DFT-PBE gives the platinum germanide Pt3Ge (C2/m, monoclinic) (at 3 GPa) a computed band gap Eg of 0.00 eV. DFT-PBEsol gives BAlSb2 (P3m1, trigonal) an atomic volume of 23.3 A^3/atom. DFT-PBEsol predicts that the yttrium gold copper antimonide Y2AuCuSb4 (P-4m2, tetragonal) (+1% isotropic strain within the (001) plane) has an atomic volume of 22.8 A^3/atom. DFT (r2SCAN) predicts that InAl2PAs2 (I-4m2, tetragonal) (at 2 GPa) has a lattice constant a of 4.028 Å, a c lattice constant of 17.11 Å, a ρ of 4.183 g cm⁻³, a nearest-neighbor distance averaged over all atoms of 2.439 Å, a shortest center-to-vertex distance in the As coordination polyhedron of 2.432 Å and a first-shell As bond distance (max.) of 2.583 Å. LDA+SOC gives half-Heusler TaFeSb (F-43m) (+3% uniaxial strain along [110], other dimensions held) (remark: doubtful) a hole effective mass mh* harmonically averaged over directions of 1.002 m₀. DFT-PBEsol gives the hafnium chromium nitride HfCrN (Cmmm, orthorhombic) (strained +1.12% in shear between [100] and [001]) a computed band gap Eg of 0.00 eV. AM05 gives WC-type niobium nitride (P-6m2, hexagonal) (at 6 GPa) a DOS within ~0.2 eV of EF of 0.119 states/eV per atom, an intraband plasma frequency ωp (isotropic average) of 1.730 eV, a (ρλ)_avg over directions of 54.39 10⁻¹⁶ Ω m², a basal-plane ρλ of 49.48 10⁻¹⁶ Ω m² and a ρ0λ along c of 67.86 10⁻¹⁶ Ω m². As measured, NbN (Fm-3m) has a plasma energy of 7.17 eV (film, 295 K, Drude-Lorentz fit to published optical spectra). rev-vdW-DF2 gives the cadmium zinc oxide CdZn6O7 (R3m, rhombohedral) (remark: doubtful: it includes the strain energy of another functional's geometry) a heat of formation of -1.49 eV/atom.